DFT results

We ran mBJ on ordered GaP0.875As0.125 (Fmm2) and found that its hole mass (harmonic mean over directions) is 0.279 m_e. When Zr2Ru3NiSi2Ge (Amm2) is calculated with SCAN, the density of states within about 0.2 eV of the Fermi level is 0.575 states/eV per atom. We ran MACE-MPA-0 (machine-learned potential) on ZnGaAlS4 (I-4) and found that its formation energy is -0.89 eV per atom. We ran hybrid DFT (HSE06) on GeHfO3 (Pm-3m) (at 9 GPa) (remark: doubtful) and found that its hole mass (harmonic mean over directions) is 1.472 m_e. We ran hybrid DFT (HSE06) on NiAu2 (C2/m) (at 16 GPa) (remark: doubtful: the cell isn't fully relaxed) and found that its magnetic moment is 0.31 μB per atom. We ran MN12-SX on K3NaAg2SbBi (Imm2) and found that its theoretical band gap is 1.36 eV. We ran r²SCAN+D3(BJ) on CH7N7O4 (Pc) (at 1 GPa) and found that its volume is 8.5 Å³ per atom. As measured, CH7N7O4 (Pc) at ambient pressure has a volume of 9.59 Å³/atom (293 K, diffraction). We ran r²SCAN+D3(BJ) on Pt3TeS3Se2 (P3m1) (-2% biaxial strain in the (0001) plane) and found that its strain normal to the (0001) plane is 4.734 %. We ran MACE-MPA-0 (machine-learned potential) on Ba3Sc2Cu2O5S2 (I4/mmm) and found that its lowest optical phonon at the zone centre (negative if imaginary) is 14.30 cm⁻¹. When AuRhSe2 (P63/mmc) is calculated with SevenNet-0 (machine-learned potential), the volume is 23.2 Å³ per atom. When NaAu3ZrTe4 (P-42m) ((100) biaxial strain, ε_∥ = -3.6%, ε_⊥ = 0) is calculated with DFT-PBEsol (remark: doubtful), the electron effective mass is 0.60 electron masses. We ran r²SCAN+D3(BJ) on C2H18CdN2O12S2 (P-1) (biaxial ε_∥ = +1.6%, (001) plane) and found that its volume is 9.0 Å³ per atom. Experiment gives unstrained C2H18CdN2O12S2 (P-1) a volume of 9.09 Å³/atom (293 K, diffraction). We ran DFT (r2SCAN) on Ti3Ga2 (P4/mbm) and found that its formation energy is -0.46 eV per atom. When GeSe (Pmma) is calculated with mBEEF, the reflectance at 589 nm is 21.10 %, the refractive index at 589 nm is 2.686, the extinction coefficient at 589 nm is 0.176, the refractive index at 193 nm is 1.868 and the extinction coefficient at 193 nm is 2.410. Measurements on GeSe (Pnma) find a refractive index of 4.25 (at 589 nm). When Ta3Cu2 (I4/mmm) is calculated with LDA+SOC, the density of states within about 0.2 eV of the Fermi level is 0.629 states/eV per atom. We ran DFT (r2SCAN) on Sn3O (P4/mmm) and found that its volume is 22.6 Å³ per atom. We ran MACE-MPA-0 (machine-learned potential) on HfCo4Zn2Ge (P4/mmm) (remark: without LO-TO splitting) and found that its highest zone-center phonon is 267 cm⁻¹. When FePt5 (C2/m) (-2% biaxial strain in the (100) plane) is calculated with PET-OMat-S (machine-learned potential), the volume is 14.7 Å³ per atom. When Al5P2AsSb2 (Imm2) (at 1.5 GPa) is calculated with hybrid DFT (HSE06), the lattice constant a is 4.063 Å, the lattice constant b is 4.064 Å, the lattice constant c is 28.77 Å, the density is 3.604 g/cm³, the mean distance to the nearest neighbour is 2.454 Å and the shortest distance from Sb to its first shell of neighbours is 2.596 Å. We ran MACE-MPA-0 (machine-learned potential) on Ni2AuSn (P4/mmm) (remark: without LO-TO splitting) and found that its highest zone-center phonon is 186 cm⁻¹. When GdSn3 (P4/mmm) is calculated with DFT (LDA), the density of states within about 0.4 eV of the Fermi level is 0.467 states/eV per atom and the largest spin moment on one atom is 7.282 μB. We ran hybrid DFT (HSE06) on Ag2Sn2SiGeSe8 (C2) and found that its density of states within about 0.4 eV of the Fermi level is 0.351 states/eV per atom. When YScAu2Cd2 (P4/mmm) (biaxial ε_∥ = -3%, (110) plane) is calculated with SCAN, the density of states within about 0.2 eV of the Fermi level is 0.425 states/eV per atom. When Cu2CrGeSe4 (I-42m) is calculated with DFT-PBEsol, the density of states within about 0.2 eV of the Fermi level is 0.478 states/eV per atom, the spin polarisation near the Fermi level is 70.09 % and the largest spin moment on one atom is 3.208 μB.